Simulation summary

| Formula | Symmetry | Case | Functional | Volume [Å³ per atom] | expt. |
|---|---|---|---|---|---|
| CoRuMoNb | Pmmm | -2.4% biaxial strain in the (001) plane | MACE-MPA-0 (machine-learned potential) | 14 | - |
| ordered In0.5Ga0.5Se | P63mc | - | PBE+D3 | 28 | - |
| Ta2MgO6 | Cmmm | - | DFT-PBEsol | 11 | Ta2MgO6 (P42/mnm): volume 11.38 Å³/atom (diffraction) |
| InGaAl2P4 | Pmm2 | - | GFN1-xTB (tight binding) | 23 | - |
| Ga2Sc2Li | P4/mbm | - | PET-OMat-S (machine-learned potential) | 20 | - |
| cubic FeBaO3 | - | spins ferromagnetic | DFT-r2SCAN | 12 | FeBaO3 (R3m): volume 13.08 Å³/atom (293 K, diffraction) |
| CoVSi | P-62m | - | DFT-PBEsol | 12 | CoVSi (Pnma): volume 12.23 Å³/atom (293 K, diffraction) |
| Cd3ZnS4 | P-43m | at 6 GPa | DFT (LDA) | 21 | - |
| YLaO3 | P3m1 | +3% biaxial strain in the (0001) plane | DFT-PBEsol | 15 | - |
| Rh3OsB8 | Amm2 | -2.4% biaxial strain in the (001) plane | SevenNet-l3i5 (machine-learned potential) | 9 | - |
| VMo3S2Te6 | Pmm2 | -3% biaxial strain in the (010) plane | DFT (LDA) | 22 | - |
| BiRbCs2F6 | Fm-3m | -0.8% biaxial strain in the (001) plane | PET-OMat-S (machine-learned potential) | 24 | unstrained BiRbCs2F6 (Fm-3m): volume 22.96 Å³/atom (diffraction) |